formula  space group  system  measured  functional  remark  volume per atom [A^3/atom]
TiTaC  Imma  (001)-plane biaxial strain: +0.75%  -  PET-OMAD-S (machine-learned potential)  -  13.3
LaPb2TaO6  Pmm2  -  -  PET-OMat-S (machine-learned potential)  -  18.1
NaCuO  P4/mmm  -  NaCuO (I4/m): volume = 15.31 Å³/atom (diffraction)  MACE-MPA-0 (machine-learned potential)  -  15.0
MnFeAs  P4/nmm  (001)-plane biaxial strain: +1%  unstrained MnFeAs (P4/nmm): volume = 14.00 Å³/atom (diffraction)  DFT (PBEsol)  -  13.0
edgarbaileyite (Hg6Si2O7)  -  -  volume = 16.74 Å³/atom (diffraction)  CHGNet 0.3.0 (machine-learned potential)  -  18.7
ordered Mg0.5Cd0.5Ag  Fm-3m  -  volume = 18.29 Å³/atom (diffraction)  DFT (PBE)  -  18.9
gray selenium  -  -  volume = 27.10 Å³/atom (diffraction)  DFT (PBE)  doubtful  29.6
LuPt2Ni2In4  P6_3/mmc  -  -  DFT (PBE)  -  19.1
Sr2HfZrO6  Pmm2  P = 9 GPa  -  r2SCAN meta-GGA  doubtful  13.4
Cu2Al3  Immm  -  -  EAM (force field)  -  13.3
CuGaOTe  P3m1  at 1.5 GPa  -  DFT (PBE)  -  19.1
Si7C3Ge4  Imm2  P = 5 GPa  -  PET-OMAD-S (machine-learned potential)  -  15.2
BaPbHfZrO6  Pmmm  -  -  DFT (PBEsol)  -  14.3
In3GaSb4  Cm  -  -  DFT (PBE)  -  34.8
CrNbS4  Cmmm  -  -  MACE-MPA-0 (machine-learned potential)  -  19.3
PdHg2Zn  Pmm2  (001)-plane biaxial strain: -1.5%  -  DFT (PBEsol)  -  17.3
Si3GeSn2  Imm2  -0.8% uniaxial deformation along [001]  -  PET-OMAD-S (machine-learned potential)  -  24.7
MgCd3O4  P3m1  -  -  DFT (PBEsol)  -  15.2
spinel tricobalt tetraoxide  -  -  volume = 9.43 Å³/atom (301 K, diffraction)  PET-OMat-S (machine-learned potential)  -  9.6
SnSi4C2Ge3  Cm  +2% uniaxial deformation along [001]  -  DFT (PBEsol)  -  17.4
MgZnGe2O6  R3  P = 6 GPa  -  rSCAN  -  9.5
BaSrZr2O6  Amm2  (100)-plane biaxial strain: +0.8%  -  MACE-MPA-0 (machine-learned potential)  -  15.3
rock-salt sodium fluoride  -  P = 3 GPa  NaF (Fm-3m) at ambient pressure: volume = 12.44 Å³/atom (303 K, diffraction)  DFT-LDA  -  11.0
A15 V3Ga  Pm-3n  -  -  DFT-LDA  -  12.8
Li5AgCl6  P-3m1  -1.5% uniaxial deformation along [1-100]  -  PET-MAD-S 1.6 (machine-learned potential)  -  17.5
MnCoNi6  C2/m  (001)-plane biaxial strain: -1%  -  MEAM (force field)  -  11.0
FeZn3C4  Immm  P = 8 GPa  -  SevenNet-0 (machine-learned potential)  doubtful: it relaxed to a cell whose proportions differ from the given one's by over 8%  9.4
hexagonal boron nitride  -  (0001)-plane biaxial strain: -0.75%  unstrained BN (P63/mmc): volume = 9.04 Å³/atom (diffraction)  r²SCAN+rVV10  -  8.7
MgSiN2 (magnesium silicon nitride)  R3m  -  -  DFT (PBE)  -  11.1
Sn2GeS3  P-3m1  -  -  r2SCAN meta-GGA  -  22.7
MnFe4Ni11  Cm  -  -  SevenNet-0 (machine-learned potential)  -  11.1
Y (yttrium)  Fm-3m  P = 6 GPa  Y (P63/mmc) at ambient pressure: volume = 33.01 Å³/atom (diffraction)  PET-MAD-S 1.6 (machine-learned potential)  -  28.5